Simulation summary

[r²SCAN] LaPb2NaSe4 (P2/m, monoclinic): Eg (r2SCAN, no SOC) = 1.72 eV
[r²SCAN] NbRhO4 (P2/c, monoclinic): Eg (r2SCAN, no SOC) = 0.76 eV
[r²SCAN] monoclinic tridymite (silicon dioxide) (Cc, monoclinic): Eg (r2SCAN, no SOC) = 6.36 eV [experiment: SiO2 (quartz, P3121): band gap 9.0 eV (approximate)]
[r²SCAN] AlGaHgS4 (I-4, tetragonal): Eg (r2SCAN, no SOC) = 2.24 eV
[r²SCAN] barium hexafluorotitanate (R-3, rhombohedral): Eg (r2SCAN, no SOC) = 5.55 eV
[r²SCAN] V3Ti2KO12 (R-3c, rhombohedral): Eg (r2SCAN, no SOC) = 2.50 eV
[r²SCAN] IrLaF6 (Fm-3m, cubic): Eg (r2SCAN, no SOC) = 2.82 eV
[r²SCAN] NaRbPH (P3m1, trigonal): Eg (r2SCAN, no SOC) = 1.56 eV
[r²SCAN] C10H11NO8Zn (P21, monoclinic): Eg (r2SCAN, no SOC) = 2.84 eV
[r²SCAN] YOF (Fddd): Eg (r2SCAN, no SOC) = 5.57 eV [experiment: YOF (R-3m): band gap 7.2 eV (powder)]
[r²SCAN] AuK3Br2 (I4/mmm, tetragonal): Eg (r2SCAN, no SOC) = 3.35 eV
[r²SCAN] WLaO4Cl (Pnma, orthorhombic): Eg (r2SCAN, no SOC) = 3.85 eV
[r²SCAN] ScBi3Se6 (P21/m, monoclinic): Eg (r2SCAN, no SOC) = 0.94 eV
[r²SCAN] C10H24Ga2I6P2 (P-1, triclinic): Eg (r2SCAN, no SOC) = 3.61 eV
[r²SCAN] YTlSeS (P63mc, hexagonal): Eg (r2SCAN, no SOC) = 1.62 eV
[r²SCAN] Mg2Ga2Te5 (P-3m1): Eg (r2SCAN, no SOC) = 0.45 eV